In experiments on C4H8N10O8 (P-1) at ambient pressure, the volume is 9.79 Å³/atom (296 K, diffraction).
Q: What does r²SCAN+D4 give for C₄H₈N₁₀O₈ (space group P1̄, triclinic) (P = 1 GPa)?
A: The volume is 9.1 Å³ per atom.

Task: estimate the HSE result for Ag2CdGeSSe3 (space group P1).
Answer: volume 25.8 Å³ per atom

Q: What does GGA-PBEsol give for As1 Cu3 Te4 (space group I4̄2m, tetragonal)?
A: The volume is 25.8 Å³ per atom.

Experimentally, unstrained RhIn (Pm-3m) has a volume of 16.32 Å³/atom (diffraction).
Q: What does r²SCAN+rVV10 give for CsCl-type RhIn ((110) plane strained biaxially by +0.5%)?
A: The volume is 16.5 Å³ per atom.

Task: estimate the HSE12s result for Cr1 Hf2 N4 Zr1 (space group Pmmm, orthorhombic).
Answer: volume 11.1 Å³ per atom

Task: estimate the PET-OMat-S (machine-learned potential) result for Cs3MoO8 (space group I-42m).
Answer: volume 20.0 Å³ per atom

Task: estimate the GGA-PBEsol result for Cd1 Co1 Cs1 H6 (space group P312, trigonal).
Answer: volume 13.2 Å³ per atom

Task: estimate the r²SCAN+D3(BJ) result for ordered TiS₀.₈Se₁.₂ (space group C2/m, monoclinic) (C2/m-ordered, unlike-pair fraction 23%).
Answer: volume 20.7 Å³ per atom